Computed values

orthorhombic Ca2CuNiN2 (No. 47) | r²SCAN | bulk modulus 110 GPa
orthorhombic GeS (Pnma), light: sun, lifetime: 1, gap: HSE06, bands: semilocal | AMSET (on r2SCAN's bands) | mobility of electrons in the cell 177.6 cm²/(V s) | mobility of holes in the cell 87.1 cm²/(V s)
monoclinic LuWO4 (No. 13) | r2SCAN+U+rVV10 | volume 11.7 Å³/atom
monoclinic MnFe2Ga3 (No. 12), (11-2) surface plane | r²SCAN | work function 4.59 eV
La3Ni2In3 (P-62m) | r²SCAN | net moment 0.00 μB/atom
rhombohedral CdAlAsS (No. 160) | r2SCAN+rVV10 | volume 23.6 Å³/atom
Ca2FeH6 (Fm-3m) | HSE06 | calculated least direct gap 3.93 eV
FeRhS4 (P21/c) | r²SCAN | bulk modulus 135 GPa
cubic Ti3Zn3C (No. 227) | r²SCAN | shear modulus 98 GPa | Young's modulus 239 GPa
rhombohedral MgMnN2 (No. 166) | r²SCAN | largest atomic moment 2.57 μB | magnetisation 0.00 T | lead of parallel spins over the best other order -39 meV per magnetic atom
monoclinic CaInF5 (No. 15) | HSE06 | calculated least direct gap 6.89 eV
Fe4AlSi3 (R3) | r²SCAN | shear modulus 117 GPa | Young's modulus 289 GPa
tetragonal ordered BeSe0.5S0.5 (No. 115), (112) surface plane | r²SCAN | surface energy 0.60 J/m2
tetragonal Ti7Ni3 (No. 123), double counting: fixed, bands: r2scan, kelvin: 600 | r2SCAN+DMFT at 600 K with a fixed double counting, paramagnetic | paramagnet's gap by DMFT 0.0 eV | mass enhancement by DMFT 1.19 | electronic heat capacity coefficient γ by DMFT, per formula unit 21.1 mJ/(mol K²) | lasting local moment by DMFT 0.13 μB | instantaneous local moment by DMFT 1.632 μB
cubic Y3Ir4Ge13 (No. 223), (100) surface plane | r²SCAN | surface energy 1.07 J/m2
orthorhombic K2LiInAs2 (No. 64) | HSE06 | calculated band gap 1.42 eV
wurtz-stannite Cu2MgSiSe4 | HSE06 | calculated least direct gap 2.15 eV
tetragonal AgInI4 (No. 82) | r2SCAN+rVV10 | volume 40.0 Å³/atom
hexagonal LuFe4B (No. 191) | r²SCAN | calculated band gap 0.00 eV
C15 LaRh2 (Fd-3m) | r²SCAN | volume 18.6 Å³/atom; vs experiment: volume = 18.63 Å³/atom (diffraction)
hexagonal Zr6CoBi2 (No. 189) | r²SCAN | shear modulus 63 GPa | Young's modulus 160 GPa
trirutile-type NiTa2O6 | r²SCAN | bulk modulus 210 GPa
monoclinic Li4B2O5 (No. 15) | AFQMC on cohesion (against r2SCAN) | correction by AFQMC to the cohesive energy 0.00 eV per atom
rhombohedral Sn3Te4 (No. 166) | optB86b-vdW | volume 32.0 Å³/atom